{"formula": "H2Hg2O3", "sg": "P-3m1", "xc": "vdW-DF-cx", "E_form [eV/atom]": -0.7}
{"formula": "Sn3S2Se4", "sg": "P3m1", "xc": "sX-LDA", "calculated minimum vertical band gap [eV]": 1.418}
{"formula": "AlAg2BO4", "sg": "I-4", "xc": "HSE06", "lattice parameter along the a axis [Å]": 4.839, "c-axis length [Å]": 7.446, "D_calc [g cm⁻³]": 6.049, "mean nearest-neighbor separation [Å]": 1.752}
{"formula": "Al2GaN3", "sg": "I4/mmm", "case": "P = 20 GPa", "xc": "LDA", "calculated VBM–CBM gap [eV]": 3.0, "observed": "Al2GaN3 (alloy, P63mc): band gap 4.87 eV (film, optical transmittance and reflectance)"}